orthorhombic Rb<sub>5</sub>I<sub>4</sub>Br in Amm2 by HSE06 -> calculated band gap 4.7 eV
trigonal AcMgAgP<sub>2</sub> in P3m1 by HSE06 -> calculated band gap 1.4 eV
orthorhombic K<sub>2</sub>BeP<sub>2</sub> in Cmc2<sub>1</sub> by r²SCAN+rVV10 -> calculated band gap 1.7 eV
PbCu5O6 in Imma by r²SCAN -> calculated band gap 0.5 eV
rhombohedral RbSbTe<sub>2</sub> in R-3m by HSE06 -> calculated band gap 1.2 eV
Sc6NiSbTe in P-6 by PBE -> calculated band gap 0.0 eV
Sr2CoReO6 in P21/c by r²SCAN -> calculated band gap 0.2 eV
hexagonal Ta<sub>3</sub>Os<sub>9</sub>Si<sub>3</sub>B<sub>2</sub> in P-62m by r²SCAN -> calculated band gap 0.0 eV
rhombohedral sodium bismuth titanate in R3 by DD-r²SCANH with spin-orbit coupling -> calculated band gap 4.1 eV; vs measured: Na0.5Bi0.5TiO3 (alloy, R3c): optical gap 3.03 eV (ceramic, direct-gap Tauc plot, UV-visible Tauc plot)
Li2TlCuF6 in R-3 by r²SCAN -> calculated band gap 1.4 eV
orthorhombic Rb<sub>2</sub>KFeF<sub>5</sub> in Ima2 by r²SCAN+U -> calculated band gap 2.8 eV
GaCrSe3 in Pnma by HSE06 -> calculated band gap 1.9 eV
orthorhombic BaCaAl<sub>4</sub>O<sub>8</sub> in Imm2 by HSE06 -> calculated band gap 6.3 eV
half-Heusler LiMgAs by r²SCAN -> calculated band gap 1.8 eV
monoclinic KErBr<sub>4</sub> in P2/c by HSE06 (remark: 4f levels left out) -> calculated band gap 5.6 eV
tetragonal TlCuO in I4/mmm by HSE06 -> calculated band gap 1.1 eV
cubic potassium hexaiodoplatinate by HSE06 -> calculated band gap 0.9 eV; vs measured: K2PtI6 (P4/mnc): optical gap 1.36 eV (powder)
tetragonal Tl<sub>4</sub>InTe<sub>3</sub> in I4/mcm by r²SCAN+rVV10 -> calculated band gap 0.0 eV
tetragonal Ba<sub>2</sub>Y<sub>5</sub>H<sub>12</sub> in I4/mmm by r²SCAN -> calculated band gap 0.0 eV
CaLaNiN2 in Cmcm by r²SCAN -> calculated band gap 0.0 eV
monoclinic La<sub>2</sub>Hf<sub>4</sub>O<sub>11</sub> in Cm by HSE06 -> calculated band gap 5.7 eV
orthorhombic Ta<sub>3</sub>Mo<sub>2</sub>C<sub>2</sub>N<sub>3</sub> in Amm2 by r²SCAN+rVV10 -> calculated band gap 0.0 eV
Na2Hg3O4 in C2/m by r²SCAN -> calculated band gap 1.8 eV
tetragonal CsSrScBr<sub>6</sub> in I-4 by GW (G0W0 from r²SCAN) -> calculated band gap 6.0 eV